At the hybrid DFT (HSE06) level, Mn₂PaTe₆Tl₃ (space group C2/m, monoclinic) shows a calculated least direct gap of 1.40 eV and a calculated band gap with spin-orbit coupling of 1.06 eV.

At the r2SCAN+rVV10 level, C8H5F (space group P21/c) shows a calculated least direct gap of 3.85 eV.

At the GW (G0W0 from r2SCAN) level, Na₂B₂O₄(OH)₄·6H₂O (space group P1̄, triclinic) shows a calculated least direct gap of 8.56 eV, a quasiparticle weight at valence top of 0.81 and a quasiparticle weight at conduction bottom of 0.84.

At the r2SCAN+rVV10 level, cesium dimolybdate (space group C2/m, monoclinic) shows a calculated least direct gap of 4.16 eV.

At the r2SCAN+rVV10 level, CsLaSTe (space group R3m, rhombohedral) shows a calculated least direct gap of 2.32 eV and a calculated band gap with spin-orbit coupling of 1.67 eV.

According to DFT (r2SCAN), BCu₃O₅ (space group P2₁/c, monoclinic) has a calculated least direct gap of 0.13 eV.

According to GW (G0W0 from r2SCAN), HgO₂Sr (space group R3̄m, rhombohedral) has a calculated least direct gap of 4.95 eV, a quasiparticle weight at valence top of 0.74, a quasiparticle weight at conduction bottom of 0.81, a calculated band gap with spin-orbit coupling of 4.58 eV and a calculated least direct gap with spin-orbit coupling of 4.87 eV.

According to DFT (r2SCAN), AgF₆KNa (space group C2, monoclinic) has a calculated least direct gap of 0.70 eV.

According to hybrid DFT (HSE06), Ac₂NiO₄ (space group I4/mmm, tetragonal) has a calculated least direct gap of 3.45 eV and a calculated band gap with spin-orbit coupling of 3.03 eV.

At the hybrid DFT (HSE06) level, Fr₂O₇SrTa₂ (space group I4/mmm, tetragonal) shows a calculated least direct gap of 4.19 eV, a calculated band gap with spin-orbit coupling of 3.51 eV and a calculated least direct gap with spin-orbit coupling of 4.08 eV.

At the hybrid DFT (HSE06) level, ZnSnSbP (space group Cc) shows a calculated least direct gap of 0.93 eV, a calculated band gap with spin-orbit coupling of 0.85 eV and a calculated least direct gap with spin-orbit coupling of 0.85 eV.

At the hybrid DFT (HSE06) level, CsFe2AuBr8 (space group C2/m) shows a calculated least direct gap of 2.17 eV and a calculated band gap with spin-orbit coupling of 2.05 eV.

According to r2SCAN+U, AlBiMnO₅ (space group Pbam, orthorhombic) has a calculated least direct gap of 1.32 eV and a calculated band gap with spin-orbit coupling of 1.21 eV.

According to hybrid DFT (HSE06), K2Pb(CO3)2 (space group R-3m) has a calculated least direct gap of 4.81 eV, a calculated band gap with spin-orbit coupling of 4.27 eV and a calculated least direct gap with spin-orbit coupling of 4.51 eV.

According to r2SCAN+rVV10, KYTeS (space group R3m) has a calculated least direct gap of 2.44 eV and a calculated band gap with spin-orbit coupling of 1.32 eV.

At the hybrid DFT (HSE06) level, O₈OsRaSr₂ (space group P2/m, monoclinic) shows a calculated least direct gap of 1.29 eV, a calculated band gap with spin-orbit coupling of 1.10 eV and a calculated least direct gap with spin-orbit coupling of 1.21 eV.

At the hybrid DFT (HSE06) level, Ce₃Rb₄S₈ (space group R3̄m, rhombohedral) shows a calculated least direct gap of 2.01 eV, a calculated band gap with spin-orbit coupling of 1.85 eV and a calculated least direct gap with spin-orbit coupling of 1.91 eV.

At the hybrid DFT (HSE06) level, thallium metaborate (space group P4₁, tetragonal) shows a calculated least direct gap of 3.79 eV, a calculated band gap with spin-orbit coupling of 3.65 eV and a calculated least direct gap with spin-orbit coupling of 3.66 eV.

At the hybrid DFT (HSE06) level, K₂O₂Sn (space group P2₁2₁2₁, orthorhombic) shows a calculated least direct gap of 3.17 eV, a calculated band gap with spin-orbit coupling of 3.17 eV and a calculated least direct gap with spin-orbit coupling of 3.17 eV.

According to hybrid DFT (HSE06), C₉H₁₅ClN₂O₃ (space group P2₁, monoclinic) has a calculated least direct gap of 4.65 eV and a calculated band gap with spin-orbit coupling of 4.65 eV.

According to hybrid DFT (HSE06), Cl₃Fr₂K₅O₂ (space group I4/mmm, tetragonal) has a calculated least direct gap of 2.19 eV, a calculated band gap with spin-orbit coupling of 2.17 eV and a calculated least direct gap with spin-orbit coupling of 2.17 eV.

According to hybrid DFT (HSE06), Rb₅(HF₂)F₄·2H₂O (space group Pccn, orthorhombic) has a calculated least direct gap of 7.53 eV and a calculated band gap with spin-orbit coupling of 7.53 eV.

According to hybrid DFT (HSE06), BaN₈OSi₆ (space group Imm2, orthorhombic) has a calculated least direct gap of 5.72 eV and a calculated band gap with spin-orbit coupling of 5.62 eV.

At the hybrid DFT (HSE06) level, hafnium pentatelluride (space group Cm, monoclinic) shows a calculated least direct gap of 0.87 eV, a calculated band gap with spin-orbit coupling of 0.26 eV and a calculated least direct gap with spin-orbit coupling of 0.50 eV. Measurements on HfTe5 (Cmcm) find a band gap of 0.01 eV (single crystal, 4.2 K, magneto-infrared Landau level spectroscopy) and a band gap of 0.02 eV (single crystal, Arrhenius fit of resistance).

At the r2SCAN+U level, GeMnNi₂O₆ (space group R3, rhombohedral) shows a calculated least direct gap of 1.97 eV.

At the r2SCAN+rVV10 level, C₁₅H₂₀BrNO₃ (space group P2₁, monoclinic) shows a calculated least direct gap of 3.91 eV.

At the hybrid DFT (HSE06) level, Cl₅STaTl₂ (space group I4mm, tetragonal) shows a calculated least direct gap of 3.30 eV, a calculated band gap with spin-orbit coupling of 2.88 eV and a calculated least direct gap with spin-orbit coupling of 3.26 eV.

At the hybrid DFT (HSE06) level, LiI·2H₂O (space group P1̄, triclinic) shows a calculated least direct gap of 4.99 eV, a calculated band gap with spin-orbit coupling of 4.73 eV and a calculated least direct gap with spin-orbit coupling of 4.73 eV.

According to hybrid DFT (HSE06), LiTlPbF6 (space group P312) has a calculated least direct gap of 4.45 eV, a calculated band gap with spin-orbit coupling of 4.03 eV and a calculated least direct gap with spin-orbit coupling of 4.26 eV.

According to hybrid DFT (HSE06), Cs₂EuI₄ (space group I4/mmm, tetragonal) has a calculated least direct gap of 3.01 eV and a calculated band gap with spin-orbit coupling of 2.71 eV.

According to r2SCAN+U, Al₂Li₃O₆V (space group C2/m, monoclinic) has a calculated least direct gap of 1.63 eV.

According to hybrid DFT (HSE06), C₁₃H₁₁ClO₃ (space group P2₁, monoclinic) has a calculated least direct gap of 3.35 eV and a calculated band gap with spin-orbit coupling of 3.15 eV.